Computed values

At the PBEsol level, substitutional germanium in aluminum (Al) in I4/mmm (on 1 of 36 sublattice sites) shows a density of states within about 0.4 eV of the Fermi energy of 0.392 states/eV per atom. According to PBE, LaMn2Ge2 in I4/mmm has a density of states within about 0.4 eV of the Fermi energy of 0.644 states/eV per atom, a spin polarization near EF of -23.93 % and a max. atomic spin moment ms of 2.407 μB. When LaMn2Ge2 (I4/mmm) is measured, the ordered moment is 3 μB (for Mn, 2 K, neutron diffraction). According to PBEsol, C16 Zr₂Rh has a density of states within about 0.4 eV of the Fermi energy of 1.250 states/eV per atom. At the PBEsol level, the Ir-Co compound IrCo₂ in P3̄m1 (remark: not the ground state) shows a density of states within about 0.4 eV of the Fermi energy of 1.324 states/eV per atom, a spin polarization near EF of -24.49 % and a max. atomic spin moment ms of 1.624 μB. At the r²SCAN level, the hafnium titanium iridium silicide Hf₄Ti₃IrSi₈ in Pm shows a density of states within about 0.4 eV of the Fermi energy of 0.415 states/eV per atom. At the LDA level, ordered Ge₀.₄Sn₀.₆ in C2/m shows a density of states within about 0.4 eV of the Fermi energy of 0.137 states/eV per atom. According to PBE, arsenic on the germanium site (site 2 of 2) in CGe₂Si₅ in R3m (on 1 of 8 sublattice sites) has a density of states within about 0.4 eV of the Fermi energy of 0.115 states/eV per atom. According to r²SCAN, silver on the platinum site (next to 4 Bi, 3 Lu and 1 Sc) in Lu-Sc-Pt-Bi compound LuScPt₂Bi₂ in R3m (on 1 of 8 sublattice sites) (remark: doubtful) has a density of states within about 0.4 eV of the Fermi energy of 0.188 states/eV per atom. At the PBEsol level, the Zr-Co-Al compound Zr₆CoAl₂ in P6̄2m shows a density of states within about 0.4 eV of the Fermi energy of 1.039 states/eV per atom. At the LDA level, the niobium rhenium boride NbReB₄ in P6̄m2 shows a density of states within about 0.4 eV of the Fermi energy of 0.295 states/eV per atom. According to LDA, a neutral cadmium-on-antimony antisite in Cd₂SbAuTe₅ in P3m1 (36-site supercell) has a density of states within about 0.4 eV of the Fermi energy of 0.437 states/eV per atom. At the PBEsol level, Mn substituting for Co in CoPtAl2 in P4/mmm (1 in 8) shows a density of states within about 0.4 eV of the Fermi energy of 0.436 states/eV per atom, a spin polarization near EF of 9.51 %, a total spin moment ms of the cell of 4.252 μB and a max. atomic spin moment ms of 0.681 μB. At the PBEsol level, Si₃CGe₂ in Cm shows a density of states within about 0.4 eV of the Fermi energy of 0.095 states/eV per atom. At the r²SCAN level, Hf substituting for Zr in Zr2CN in R-3m (1 in 14) shows a density of states within about 0.4 eV of the Fermi energy of 0.239 states/eV per atom. According to PBEsol, a neutral cobalt-site vacancy in scandium cobalt telluride ScCoTe in P4̄3m (24-site supercell) (remark: doubtful: the average over energy may be far from the value at the Fermi level itself, and can even change the other way) has a density of states within about 0.4 eV of the Fermi energy of 0.578 states/eV per atom. According to r²SCAN, a neutral antimony-site vacancy in nickel copper antimonide NiCuSb₂ in P3̄m1 (36-site supercell) has a density of states within about 0.4 eV of the Fermi energy of 0.389 states/eV per atom.